Calculations on Hg1 Mg1 Se2 in Pmn2₁, orthorhombic (temperature: 600, bands: hse06, carriers: electrons, doping: 19) with phonons at Γ and the response to a field (r2SCAN+rVV10) yield a static relative permittivity supplied to AMSET of 12.6 and an effective polar phonon frequency in energy units of 17 meV.

Calculations on In1 Sb1 Se1 in C2/m, monoclinic with r2SCAN yield a magnetic moment per atom of 0.0 μB/atom.

Calculations on Ba2 Cr1 O5 in C2/m, monoclinic with r2SCAN0 yield a formation energy from the elements of -2.4 eV atom⁻¹.

Calculations on Ga1 Ge1 Hf4 in P4/mcc, tetragonal with r2SCAN yield a magnetic moment per atom of 0.0 μB/atom.

Calculations on KAg3Zn2 in P6/mmm with r2SCAN yield a magnetic moment per atom of 0.0 μB/atom.

With HSE06, we obtain for KLaW2O8 in C2/m a magnetic moment per atom of 0.0 μB/atom.

Calculations on an Al1 Fe4 Si3(100) slab in P4/mmm, tetragonal (non-spin-polarized) with r2SCAN yield a γ_surf of 2.4 J m-2.

In experiments on OsSi (P213), the band gap is 0.34 eV (direct). With HSE06, we obtain for B20 osmium monosilicide a calculated smallest direct band-gap energy Eg,dir of 1.19 eV and a calculated Eg (with SOC) of 0.77 eV.

Calculations on Ba2MgGe2O7 in P-421m with HSE06 with independent particles, at long wavelengths yield a long-wavelength birefringence in the independent-particle approximation with HSE06 bands of 0.034 and a static refractive index (HSE06, independent-particle approximation) of 1.69.

Calculations on BaZnBiAs in I4/mmm with r2SCAN+rVV10 yield a magnetic moment per atom of 0.0 μB/atom.

Calculations on Ba1 Hf1 N2 in P4/nmm, tetragonal with DD-RSH-CAM with spin-orbit coupling yield a calculated lowest direct band-to-band transition energy minus band gap in DD-RSH-CAM of 0.00 eV.

With r2SCAN, we obtain for Co2 Ge1 Zn1 in Fm3̄m, cubic an atomic volume of 12 Å3/atom.

With r2SCAN, we obtain for Pd3 S2 in R32, rhombohedral a density of 7.41 g/cm3, an energy relative to the most stable decomposition products of 116 meV per atom, a cohesive energy Ec of 3.90 eV atom⁻¹ and a DOS at the Fermi level of 0.36 per eV per atom.

Calculations on N3 Sr3 W1 in P6₃/m, hexagonal with r2SCAN (remark: with spin-orbit coupling) yield an energy relative to the most stable decomposition products of 41 meV per atom.

Calculations on Ag1 Al1 Mg2 S4 in I4̄2m, tetragonal with AMSET without the carriers' screening of phonons (r2SCAN's bands fitted to HSE06's, with spin-orbit coupling) yield a POP share of the total electron scattering rate at 600 K (pure crystal) of 93 %, a best-to-worst-axis S²σ ratio at 600 K from AMSET, at the electron concentration that maximizes the best-axis S²σ of 1.0, a maximum n-type power factor along the best axis at 600 K (AMSET) of 3.4 μW/(cm K²), an electrical conductivity σ calculated with AMSET for 10¹⁹ cm⁻³ electron doping at 600 K of 62 S/cm and a μn from AMSET at 600 K and 10¹⁹ electrons/cm³ of 39 cm² V⁻¹ s⁻¹.

With r2SCAN+rVV10, we obtain for the (100) surface of AgMg2InS4 in Cm (remark: may be polar) a γ_surf of 0.7 J m-2.

Calculations on Ge4 O12 Ti3 Zr1 in I4mm, tetragonal with HSE06 yield a formation energy from the elements of -2.2 eV atom⁻¹.

With r2SCAN+rVV10, we obtain for Ca1 Ge1 Pt3 in P4/nmm, tetragonal an atomic volume of 18 Å3/atom.

With r2SCAN, we obtain for Er2 Ge1 Ni1 in Amm2, orthorhombic an atomic volume of 21 Å3/atom.

With r2SCAN, we obtain for K2 Mg3 P4 Si1 in Ibam, orthorhombic a magnetic moment per atom of 0.0 μB/atom.

Calculations on Cu3 O4 Y1 in Pm3̄n, cubic with r2SCAN yield a magnetic moment per atom of 0.0 μB/atom.

With r2SCAN, we obtain for Cs3 O8 S2 Tl1 in Pmn2₁, orthorhombic a formation energy from the elements of -1.9 eV atom⁻¹.

Calculations on Hg1 S1 Se1 Zn1 in R3m, rhombohedral with r2SCAN yield a density of 6.47 g/cm3, an energy relative to the most stable decomposition products of 106 meV per atom and a cohesive energy Ec of 2.36 eV atom⁻¹.

With the bands' velocities (r2SCAN, with PBEsol's spin-orbit correction), we obtain for Hf1 W7 in Im3̄m, cubic an unscreened plasma frequency (r2SCAN, spin-orbit corrected where applicable) of 5.74 eV.

As measured, MnPtGa (P63/mmc) has a saturation moment per atom of 1.05 μB (Ni2In type, powder, magnetometry). Calculations on Ni2In-type MnPtGa with r2SCAN yield a maximum magnetic moment on an individual atom of 4.03 μB, a saturation magnetization of 1.05 T and a Fermi-level spin polarization magnitude of 2 %.

With HSE06, we obtain for Ba2 O5 Sc2 in Pbam, orthorhombic a calculated smallest direct band-gap energy Eg,dir of 4.32 eV.

Calculations on Mg3 Se1 Te2 in Cc, monoclinic with r2SCAN with independent particles and G0W0's gap yield a photovoltaic efficiency limit for an absorber thickness of 100 nm of 0.0 %.

Calculations on normal spinel magnesium indium oxide with r2SCAN yield an atomic volume of 13 Å3/atom.

With ensemble Monte Carlo (on r2SCAN's valleys corrected by HSE06), we obtain for Cd1 Hg1 Mg2 Se4 in I4̄, tetragonal (bands: hse06, direction: fastest, kelvin: 300, field: 100, length: 50) an electron v_avg from x = 0 to 50 nm under an applied field of 100 kV/cm of 2.47 10⁷ cm/s and an electron drift mobility in the field direction from Monte Carlo simulation of 400 cm² V⁻¹ s⁻¹.

With HSE06, we obtain for Au3 Ge1 P7 in P2₁/m, monoclinic (remark: without scattering by electrons; metallic, and in good metals electrons carry most of the heat; the lattice part leaves out scattering by electrons, so may be too high) a phonon thermal conductivity along a at 300 K from the BTE with HSE06 force constants of 1.79 W/m·K, a lattice thermal conductivity κb at 300 K from HSE06 BTE calculations of 1.34 W/m·K, a κL,c (300 K, BTE, HSE06) of 1.50 W/m·K, an isotopically pure mean κL at 300 K (HSE06, BTE) of 1.60 W/m·K and a κL along the highest-κL direction (BTE, HSE06, 300 K) of 2.01 W/m·K.

Calculations on Se4 Sn3 Sr1 in P4/mmm, tetragonal (non-spin-polarized) with optB86b-vdW yield an atomic volume of 28 Å3/atom.

Calculations on InAsSe in Pnma (temperature: 600, bands: hse06, doping: 19) with Boltzmann transport at a constant relaxation time (r2SCAN's bands fitted to HSE06's, with spin-orbit coupling) yield a Seebeck coefficient at 600 K and a hole concentration of 10¹⁹ cm⁻³ in the constant relaxation time approximation of 435 uV/K, a conductivity mass of holes (p = 10¹⁹ cm⁻³, T = 600 K) of 0.72 m_e, a p-type complexity factor Nv*K* at 600 K and p = 10¹⁹ cm⁻³ of 2.9, a p-type PF_max (600 K, τ = 10 fs) of 28.3 μW/(cm K²), a maximum p-type power factor along the best axis at 600 K (τ = 10 fs) of 52.9 μW/(cm K²) and a p-type power factor anisotropy at 600 K (best-axis peak over worst-axis value at the same doping) of 6.2.